Compound  Symmetry  System  Functional  Remark  Calculated band gap [eV]  expt.
Ga₄InAs₄Sb  Cm, monoclinic  -  LDA  -  0.00  -
LaNaSe₂  R3̄m, rhombohedral  -  AM05  -  2.08  -
Sc4AuIn3  P4/mmm  -  HSEsol  -  0.00  -
SnCd₂GeP₄  I4̄, tetragonal  -  SCAN0  -  2.33  -
GaAlPBi  P3m1, trigonal  -  r²SCAN  -  0.00  -
Hf2WAg  P4/mmm  -  PBEsol  -  0.00  -
FeInLa₂O₆  R3̄, rhombohedral  -  LDA  not the ground state  0.51  -
ordered Si₀.₅Sn₀.₅  R3̄m, rhombohedral  -  LAK  -  0.00  -
Sc₄SSe₃Te₂  R3m, rhombohedral  -  HISS  -  1.45  -
Sn₂GeSTe₂  P3m1, trigonal  at 4 GPa  r²SCAN  -  0.19  -
wurtzite CdS  P6₃mc, hexagonal  uniaxially strained by +3% along [0001], zero transverse strain  r2SCAN+D3(BJ)  -  1.50  unstrained CdS (P63mc): band gap = 2.58 eV (at 1.3 K)
Sc₄CdC₂S  P6̄m2, hexagonal  in the unit cell of MgSc₄C₂S  HSE06  -  0.00  -
In₂PtPd  Fm3̄m, cubic  -  BEEF-vdW  -  0.00  -
V3Li  Cmmm  -  HSE06  -  0.00  -
BaCsBr₃  Pnma, orthorhombic  in the unit cell of CsPbBr₃  HSE06  -  5.58  -
BiZnAsSe  R3m, rhombohedral  -  DD-PBE0  -  0.53  -